First-principles data

Q: What does GGA-PBEsol give for Ta₂PdSi₂ [No. 127] (in the unit cell of Hf₂PdSi₂)?
A: The calculated band-gap energy is 0.00 eV.

Q: What does GGA-PBEsol give for InAl₂GaAs₂Bi₂ [No. 8]?
A: The calculated band-gap energy is 0.00 eV.

Task: estimate the SCAN result for tetragonal scheelite LuNbO₄ (+2.4% (001) biaxial strain).
Answer: calculated band-gap energy 4.20 eV

Task: estimate the LC-ωPBE result for Cu2GaAlSe4 [Aem2] (+3.6% biaxial strain in the (001) plane).
Answer: calculated band-gap energy 5.49 eV
As measured, unstrained CuAl0.5Ga0.5Se2 (alloy) has a band gap of 2.21 eV (single crystal, 10 K, from A exciton series, wavelength-modulated reflectivity).

Task: estimate the HSE result for Mg₃Hg₅S₈ [No. 160].
Answer: calculated band-gap energy 1.26 eV

Task: estimate the HSE result for SnTiO₃ [No. 167].
Answer: calculated band-gap energy 1.72 eV
In experiments on SnTiO3 (R-3), the band gap is 1.82 eV (powder, diffuse reflectance).

Task: estimate the r2SCAN+D3(BJ) result for TaPt₃Se₈ [No. 12] (P = 4 GPa).
Answer: calculated band-gap energy 0.00 eV

Q: What does r²SCAN give for MAX-phase Ti₂GaN (uniaxially strained by +1.6% along [1-100])?
A: The calculated band-gap energy is 0.00 eV.

Task: estimate the HSE result for La2Mn2O5 [Pbam] (+1.5% shear strain between [001] and [010]).
Answer: calculated band-gap energy 0.00 eV

Q: What does AM05 give for Ti₆Ge₂Pt [No. 189]?
A: The calculated band-gap energy is 0.00 eV.

Q: What does r²SCAN give for Ba₂CoCuN₂ [No. 47] (in the unit cell of Ca₂CoCuN₂)?
A: The calculated band-gap energy is 0.00 eV.

Q: What does HSE give for Au6In2SnSb [P-6m2]?
A: The calculated band-gap energy is 0.00 eV.

Task: estimate the HSE result for PbB₂O₄ [No. 66].
Answer: calculated band-gap energy 3.68 eV

Task: estimate the r²SCAN result for NpNi₂ [No. 166].
Answer: calculated band-gap energy 0.00 eV

Task: estimate the HSE result for Cr₃As₂O₈ [No. 2] (remark: not the ground state).
Answer: calculated band-gap energy 2.96 eV

Task: estimate the HSE result for YNbSe4 [C2/c] (+2.25% biaxial strain in the (100) plane, other dimensions held).
Answer: calculated band-gap energy 0.59 eV

Task: estimate the BLYP result for TaVNi6 [Pmm2].
Answer: calculated band-gap energy 0.00 eV

Q: What does DFT-LDA give for ZnAs₂ [No. 33]?
A: The calculated band-gap energy is 0.92 eV.
In the lab, ZnAs2 (monoclinic, P21/c) shows a band gap of 1.05 eV (exciton optical spectroscopy).

Task: estimate the PBEsol+DMFT result for Ti₂W₇ [No. 164] (in the unit cell of Hf₂W₇).
Answer: calculated band-gap energy 0.00 eV

Task: estimate the GLLB-SC result for NaScAs₂O₇ [No. 5] (+2% (001) biaxial strain).
Answer: calculated band-gap energy 6.81 eV

Q: What does DFT-LDA give for Sc₃AlN₄ [No. 10]?
A: The calculated band-gap energy is 0.15 eV.

Q: What does HSE give for Mg₂Zn₃S₄Te [No. 160]?
A: The calculated band-gap energy is 1.16 eV.

Task: estimate the TM result for chalcopyrite CuAlTe₂ (+1.5% (001) biaxial strain).
Answer: calculated band-gap energy 1.34 eV
When unstrained CuAlTe2 (I-42d) is measured, the band gap is 2.06 eV.

Task: estimate the r2SCANh result for C6H6In2F2O4 [P-1] (at 1 GPa).
Answer: calculated band-gap energy 4.24 eV

Q: What does MS-B86bl give for TiMo₂S₂Se₄ [No. 156] (-3% uniaxial deformation along [1-100], cell otherwise fixed)?
A: The calculated band-gap energy is 0.00 eV.

Q: What does DD-r2SCANH give for alpha-CF₄ (P = 1 GPa)?
A: The calculated band-gap energy is 17.26 eV.

Task: estimate the mTASK result for C₃₂H₁₆O₆ [No. 14] (P = 1 GPa).
Answer: calculated band-gap energy 1.18 eV

Q: What does HSE12 give for Ni7Al [I4/mmm] (remark: doubtful: the cell isn't fully relaxed)?
A: The calculated band-gap energy is 0.00 eV.

Task: estimate the HSE result for TiMnPd₆ [No. 123] (P = 10 GPa).
Answer: calculated band-gap energy 0.00 eV

Q: What does GW (G0W0@r2SCAN) give for AuCl3 [P21/c] (+2.25% biaxial strain in the (001) plane)?
A: The calculated band-gap energy is 3.20 eV.

Q: What does rMS-RPBEl give for CoNiGe₂Si₂ [No. 160]?
A: The calculated band-gap energy is 0.00 eV.

Q: What does DFT-LDA give for InSbSe₄ [No. 10]?
A: The calculated band-gap energy is 0.00 eV.